Calculated properties

SrSbF₅ (No. 14) by r2SCAN → volume per atom 16 Å3/atom; vs observed: SrSbF5 (Pbcm): volume 15.55 Å³/atom (diffraction)
NaBa₃TaS₆ (No. 167) by r2SCAN+rVV10 → volume per atom 26 Å3/atom
YCuMgSe₃ (No. 11) by r2SCAN → volume per atom 21 Å3/atom
TeSe2O6 (P21/c) by r2SCAN → volume per atom 16 Å3/atom
Ag₃NbS₄ (No. 215) by r2SCAN+rVV10 → volume per atom 27 Å3/atom
La₃Mn₂Sb₃O₁₄ (No. 166) by r2SCAN+U → volume per atom 13 Å3/atom
NiV3O8 (C2) by r2SCAN+U → volume per atom 19 Å3/atom
CuIn₃As₂Te₂ (No. 115) by r2SCAN+rVV10 → volume per atom 29 Å3/atom
LiSrBS3 (Pnma) by r2SCAN → volume per atom 20 Å3/atom; vs observed: volume 20.16 Å³/atom (diffraction)
AgMo6Se8 (R-3) by r2SCAN → volume per atom 21 Å3/atom
Na₂GeO₃ (No. 36) by r2SCAN → volume per atom 14 Å3/atom; vs observed: volume 13.78 Å³/atom (diffraction)
Sr₅Sn₂P₆ (No. 55) by r2SCAN+rVV10 → volume per atom 27 Å3/atom